DFT results

compound & symmetry & system & method & remark & result & experimental value \\
\hline
Ga1 Mg6 Zn1 & C2/m, monoclinic & - & mBEEF & - & electronic DOS in a window of about ±0.4 eV centered on the Fermi energy 0.375 states/eV per atom & - \\
ordered W0.5Mo0.5S1.5Te0.5 & Cm, monoclinic & atomically thin sheet, layer count 2 & HSE06@PBE & doubtful & ionization energy 6.01 eV & - \\
V3GaN & Cmcm & neutral V vacancy (site 1 of 2), 30-atom cell & r2SCAN & - & electronic DOS in a window of about ±0.4 eV centered on the Fermi energy 0.703 states/eV per atom & - \\
CuPtSb & F-43m & (110) surface, 8.6 Å film & r2SCAN & - & specific surface energy 0.91 J/m2 & - \\
SrIrO4 & C2/c & (001) surface, 10.2 Å film & PBEsol & - & E_vac − E_F 5.23 eV & - \\
Ge3 Ti2 Zn1 & - & (110) surface slab, thickness t ≈ 8 Å (ordered-cell indices), Hf substitution at the outermost Ti sites & HSE06 & - & electronic DOS in a window of about ±0.2 eV centered on the Fermi energy 0.313 states/eV per atom & - \\
C2 N1 Ti6 & P42/mnm, tetragonal & (1 0 0)-oriented surface, thickness t = 7.4 Å & LDA & - & electronic DOS in a window of about ±0.2 eV centered on the Fermi energy 0.874 states/eV per atom & - \\
O1 Ti6 & P-31c, trigonal & substitutional selenium impurity at the oxygen site, 1 out of 6 & HSE03 & - & electronic DOS in a window of about ±0.4 eV centered on the Fermi energy 0.565 states/eV per atom & - \\
In4 Mg9 & I4/m, tetragonal & neutral indium vacancy defect, 39-atom supercell & HSE06 & - & electronic DOS in a window of about ±0.4 eV centered on the Fermi energy 0.352 states/eV per atom & - \\
Ir1 Mg3 Y4 & P4/mmm, tetragonal & neutral yttrium vacancy defect (14-fold site), 32-atom supercell & r2SCAN & - & average outward relaxation of the first-neighbor shell around the defect -0.112 Å; maximum host-atom displacement 0.288 Å & - \\
As1 Pt1 Sr1 & P-6m2, hexagonal & (11-20)-oriented surface, thickness t = 4.3 Å & HSEsol & - & calculated band gap E_g 0.00 eV & bulk As1 Pt1 Sr1 (P63/mmc): band gap = 0 eV (a metal, no gap) \\
Au3 La3 Mg2 Sn1 & Amm2, orthorhombic & substitutional silver impurity at the magnesium site, 1 out of 8 & r2SCAN+SOC & - & electronic DOS in a window of about ±0.4 eV centered on the Fermi energy 0.599 states/eV per atom & - \\